Calculated properties

[PBE] ordered Sc₀.₆Al₀.₄N (R3̄m, rhombohedral), -4.5% biaxial strain in the (0001) plane, other dimensions held: average nearest-neighbor distance = 2.098 Å, d_min(Al–first shell) = 2.033 Å, longest Al bond length in the first coordination shell = 2.055 Å
[PET-OMat-S (machine-learned potential)] Ni₃Fe (R3̄m, rhombohedral): volume = 11.0 Å³/atom; vs lab value: Ni3Fe (Pm-3m): volume = 11.14 Å³/atom (diffraction)
[PBEsol] MnFeNi₂ (Pmmm, orthorhombic): volume = 10.8 Å³/atom
[PBE+D3(BJ)] In3GaSe4 (P3m1), +0.5% biaxial strain in the (11-20) plane: relative change in the (112̄0) interplanar spacing = -0.229 %
[mBJ] Ge₂HfSnO₆ (I4/m, tetragonal): theoretical lowest direct band-gap energy E_dir = 2.685 eV
[MACE-MPA-0+D3(BJ) (machine-learned potential)] Ce2CdSnO6 (R3): B0 = 81 GPa
[PBE] Ho₂Hf₃CrSb₃ (P6₃/mcm, hexagonal): volume = 22.2 Å³/atom
[vdW-DF2] sodium ferrite (C2/m, monoclinic): maximum local spin moment = 3.789 Bohr magnetons; vs lab value: NaFeO2 (β, Pna21): ordered moment = 4.2 μB (for Fe, 290 K)
[PBE] Cr3MoO12 (P4): crystallographic density Dx = 3.179 g/cm^3, average nearest-neighbor distance = 1.699 Å, a-axis lattice constant = 4.807 Å, cell parameter along the c axis = 10.04 Å, mean distance between the chromium site and the 5 closest atoms = 1.757 Å
[optB86b-vdW] Ga₃PAs₂ (P3m1, trigonal), +0.75% biaxial strain in the (0001) plane: theoretical lowest direct band-gap energy E_dir = 0.389 eV
[r2SCAN] In₄GaBP₆ (Cm, monoclinic): ΔHf = -0.22 eV atom⁻¹
[PBE] zinc tin nitride (P3m1, trigonal): a-axis lattice constant = 3.424 Å, cell parameter along the c axis = 5.544 Å, crystallographic density Dx = 6.256 g/cm^3, average nearest-neighbor distance = 2.066 Å
[PBE+D3(BJ)] GaAlNAs (Pmm2, orthorhombic), on the lattice of GaAlNSb: DOS near EF (about ±0.2 eV) = 0.275 states/eV per atom, average vF = 7.323 10⁵ m/s
[revPBE] FeAuB₈ (C2/m, monoclinic), on the lattice of FeCuB8: DOS near EF (about ±0.2 eV) = 0.177 states/eV per atom
[PBE] Er₅Pr₃Ni₂Sn₂ (F4̄3m, cubic): a-axis lattice constant = 13.68 Å
[HSE06@PBE] AgReO4 (I41/a), +2.4% biaxial strain in the (100) plane: theoretical band gap = 3.83 eV